Calculated properties

Q: What does GW (G₀W₀@r2SCAN) give for tetragonal ZrOS?
A: The computed bandgap is 1.9 eV.

Task: estimate the r²SCAN result for MoCa3O6 in R-3.
Answer: cell volume per atom 14 Å3/atom

Q: What does r²SCAN give for PtBaF6 in R-3?
A: The total magnetic moment per atom is 0.0 μ_B/atom.

Task: estimate the r²SCAN result for Mn3Pd12Cd in P4/mmm.
Answer: modulus of rigidity 50 GPa and E-modulus 136 GPa

Q: What does r2SCAN+DMFT at 600 K with a fixed double counting give for PbFe3Ge2 in Cmmm (double counting: fixed, kelvin: 600)?
A: The smaller of the magnetic-ion shares of the valence and conduction band edge states in DMFT, taken as 0 when no gap exists or a wide band sets it is 0.00 %.

Q: What does r2SCAN+rVV10 give for SnI2Br2 in C2/c?
A: The ΔHf is -0.6 eV atom⁻¹.

Task: estimate the r²SCAN result for Ta8Ti in I4/mmm.
Answer: modulus of rigidity 49 GPa and E-modulus 136 GPa

Q: What does r²SCAN give for the (131) surface plane of NiTa3B3 in Cmcm (no spin)?
A: The surface energy γ is 3.5 J/m².

Q: What does r²SCAN give for VNb2C2 in R-3m?
A: The compression modulus is 247 GPa.

Task: estimate the r²SCAN result for the (100) surface plane of orthorhombic NbSrO3.
Answer: vacuum work function 2.8 eV

Task: estimate the r²SCAN result for Al2FeO4 spinel.
Answer: compression modulus 208 GPa
In experiments on it, the bulk modulus is 210.3 GPa (spinel, 298 K, adiabatic, ultrasonic pulse).

Task: estimate the HSE06 result for Gd2SrO4 in Pnma.
Answer: cell volume per atom 15 Å3/atom
In the lab, Gd2SrO4 (Pnma) shows a volume of 15.12 Å³/atom (diffraction).

Q: What does r²SCAN give for wolframite-type WMnO4?
A: The largest site-resolved magnetic moment is 4.08 μ_B, the Js is 0.00 T and the energetic preference for ferromagnetism over the lowest-lying alternative ordering is -22 meV per magnetic atom.
When it is measured, the ordered moment is 4.42 μB (for Mn).

Q: What does r²SCAN give for NH6PO4 in I-42d?
A: The calculated density is 1.84 g/cc, the energy above the lowest-energy combination of other phases is 6 meV per atom and the atomisation energy per atom is 4.06 eV atom⁻¹.
When it is measured, the density is 1.803 g/cm³ (H2_2 tetragonal).

Q: What does r2SCAN+rVV10 give for Sn3S4 in C2/m?
A: The total magnetic moment per atom is 0.0 μ_B/atom.

Q: What does HSE06 give for W2BaO6 in Cmcm?
A: The largest site-resolved magnetic moment is 0.22 μ_B and the Js is 0.09 T.